Computed values

With TASK, we obtain for SnAlAgTe4 (I-4) a mh* (harmonic average over directions) of 0.315 m₀.

Calculations on GaZr2P (Cmcm) with PET-OMat-S (machine-learned potential) yield a softest optical mode frequency at q = 0 (negative if unstable) of 76.78 cm-1.

Calculations on GaSc4PS2 (P2/m) with DFT (r2SCAN) yield a D_calc of 3.798 g cm⁻³, a mean NN distance of 2.637 Å, an a-axis length of 6.534 Å, a lattice constant b of 3.682 Å, a cell parameter along the c axis of 6.610 Å and a conventional-cell β of 108.7 degrees.

With DFT (PBEsol), we obtain for PbO (plumbous oxide) (P63/mmc) a cell volume per atom of 17.0 Å3/atom. Experiment gives PbO (P4/nmm) a volume of 19.64 Å³/atom (2 K, diffraction).

With DFT (r2SCAN), we obtain for MoPt2 (Immm) (-3% uniaxial strain along [010], other dimensions held) a mean NN distance of 2.714 Å, a shortest Mo nearest-neighbour distance of 2.724 Å and a distance from Mo to its farthest first-shell neighbor of 2.798 Å.

With DFT (r2SCAN), we obtain for Al2TaTi (Cmmm) (remark: without LO-TO splitting) a highest Γ-point phonon frequency of 339 cm-1.

With G0W0+BSE, we obtain for MgCN2 (magnesium carbodiimide) (R-3m) an exciton binding energy (lowest direct state) of 1.478 eV and an index of refraction at 589 nm (excitons included) of 1.831.

Calculations on Al4GaBAs6 (Cm) (at the lattice parameters of GaAl4BP6) with DFT (r2SCAN) yield a mean NN distance of 2.248 Å and an average distance from the As site to its first coordination shell of 2.298 Å.

Calculations on RuNiMo (P-6m2) with SevenNet-0 (machine-learned potential) yield a ΔEf of -0.07 eV/atom.

With DFT (r2SCAN), we obtain for inverse perovskite InTi3N (uniaxially strained by +4.5% along [001]) a D_calc of 6.142 g cm⁻³, a mean NN distance of 2.249 Å, a shortest In nearest-neighbour distance of 2.903 Å, a distance from In to its farthest first-shell neighbor of 2.998 Å and an average lateral strain of -1.794 %. Experiment gives unstrained InTi3N (cubic, Pm-3m) a density of 6.15 g/cm³ (X-ray density).

With HISS, we obtain for Cu2HgGeS2Te2 (C2) (+2% biaxial strain in the (010) plane) a cell volume per atom of 24.3 Å3/atom.

With HSE06+BSE, we obtain for InNaRb2F6 (I4/m) (+1.2% (110) biaxial strain) an exciton binding energy (lowest direct state) of 2.155 eV, an energy of the first bright exciton of 5.968 eV and an index of refraction at 589 nm (excitons included) of 1.518.

Calculations on Mg2LaTaSe6 (R-3) with DFT (r2SCAN) yield a ΔEf of -1.33 eV/atom.

Calculations on Ag3TaSSe3 (R3m) with DFT (r2SCAN) yield a total (electronic + ionic) dielectric constant of 5.2.

With hybrid DFT (HSE06), we obtain for PdBaSi3 (Fmm2) a cell volume per atom of 19.7 Å3/atom.

With DFT (r2SCAN), we obtain for Sn2PbCaTe4 (P2/m) a ΔEf of -0.71 eV/atom.